Simulation summary

Experimentally, unstrained HfO2 (monoclinic, P21/c) has a smallest direct gap of 5.61 eV (powder, 300 K, diffuse reflectance). baddeleyite-type hafnium(IV) oxide (+2% uniaxial strain parallel to [001]) was studied in HSE12, where its calculated lowest direct band-gap energy E<sub>dir</sub> equals 6.269 eV.